At the r2SCAN+rVV10 level, silver plumbite [C2/c, No. 15] shows a theoretical lowest direct bandgap of 1.76 eV. According to HSE06, trifluoroborane [P6_3/m, No. 176] has a theoretical electronic band gap of 10.7 eV. According to PBE, TiZn2 [P6_3/mmc, No. 194] has a volume of 15 Å³ per atom. In experiments on it, the volume is 15.19 Å³/atom (diffraction). At the HSE06 level, Cs2KTlF6 [Fm-3m, No. 225] shows a theoretical electronic band gap of 5.9 eV. At the PBE level, RbTlSe2 [I4/mcm, No. 140] shows a crystallographic density Dx of 5.58 g/cm3, an E_hull (compound itself excluded from the hull) of -3 meV/atom and a cohesive energy per atom of 2.65 eV atom⁻¹. At the r2SCAN+D4 level, aluminium oxybromide [Pmmn, No. 59] shows a volume of 17 Å³ per atom. According to rev-vdW-DF2, Si2Te [Cmcm, No. 63] has a net spin moment of 0.0 μ_B/atom. According to r2SCAN+U, erbium orthoferrite [Pnma, No. 62] (remark: 4f moments left out) has a net spin moment of 0.0 μ_B/atom. According to r2SCANh, BaZn2Ga2N4 [Cm, No. 8] has an E_f of -0.5 eV atom⁻¹. According to diffusion Monte Carlo on cohesion (with LDA's fixed nodes), CsSiTe3 [Cc, No. 9] has a diffusion Monte Carlo cohesive energy of 3.15 eV atom⁻¹. At the r2SCAN+rVV10 level, TaW2As [P4/nmm, No. 129] shows a volume of 16 Å³ per atom. At the PBE level, AcTaO4 [I4_1/a, No. 88] shows a net spin moment of 0.0 μ_B/atom. At the r2SCAN level, Ti4VN5 [I4/mmm, No. 139] (spin-paired calculation) shows an E_f of -1.8 eV atom⁻¹. At the r2SCAN level, Sc2FeCo3 [R-3m, No. 166] shows an E_f of -0.3 eV atom⁻¹. At the r2SCAN level, manganese monoxide [P4_2/mnm, No. 136] shows a maximum on-site magnetic moment of 3.86 Bohr magnetons, a Js of 0.00 T and an energy advantage of parallel spin alignment over the best alternative arrangement of -202 meV per magnetic atom. Experimentally, MnO (rock-salt, Fm-3m) has an ordered moment of 4.7 μB (for Mn). At the r2SCAN+U level, Y2CoTiO6 [P2_1/m, No. 11] shows a theoretical lowest direct bandgap of 2.45 eV. At the HSE06 level, NaGa2H7 [P21] shows a theoretical electronic band gap of 6.2 eV. According to r2SCAN, KScO2 [Pna21] has an E_f of -2.9 eV atom⁻¹. At the PBE level, NdMg3 [P6_3/mmc, No. 194] shows an incompressibility of 38 GPa. According to r2SCAN+rVV10, KTiVO5 [Pmn2_1, No. 31] has a volume of 14 Å³ per atom. At the r2SCAN level, SrSn3O4 [P-62c, No. 190] shows a volume of 18 Å³ per atom. According to HSE06+D3, Ag2TcI6 [R-3, No. 148] has a crystallographic density Dx of 6.32 g/cm3. According to PBE, TiCoAs [Pnma, No. 62] has an E_f of -0.8 eV atom⁻¹. According to r2SCAN, LiFePdF6 [P-31c, No. 163] has a maximum on-site magnetic moment of 3.99 Bohr magnetons and a Js of 0.35 T. According to HSE06, LuBiF6 [P312, No. 149] has a volume of 26 Å³ per atom. According to r2SCAN+rVV10 with independent particles and HSE06's gap, scandium sesquichloride [C2/m, No. 12] (gap: HSE06, wavelength: 589, thickness: 500) has a high-frequency dielectric constant ε∞ in the independent-particle approximation of 8.16. According to r2SCAN+U+rVV10, MnCrI5 [P-1, No. 2] has a net spin moment of 1.1 μ_B/atom. According to r2SCAN, CsAgCl2 [I4/mcm, No. 140] has an E_f of -1.4 eV atom⁻¹. According to r2SCAN, BaMo2Ge2 [I4/mmm] has an E_f of -0.2 eV atom⁻¹. According to r2SCAN+U, NaCo3O6 [Cm, No. 8] has a crystallographic density Dx of 4.29 g/cm3 and an E_hull (compound itself excluded from the hull) of 42 meV/atom. At the r2SCAN+rVV10 level, KAgBr4 [P2_1/c, No. 14] shows a net spin moment of 0.0 μ_B/atom. At the r2SCANh level, pentalithium gallate [P-42m, No. 111] shows a volume of 9 Å³ per atom. As measured, Li5GaO4 (Pbca) has a volume of 9.60 Å³/atom (diffraction).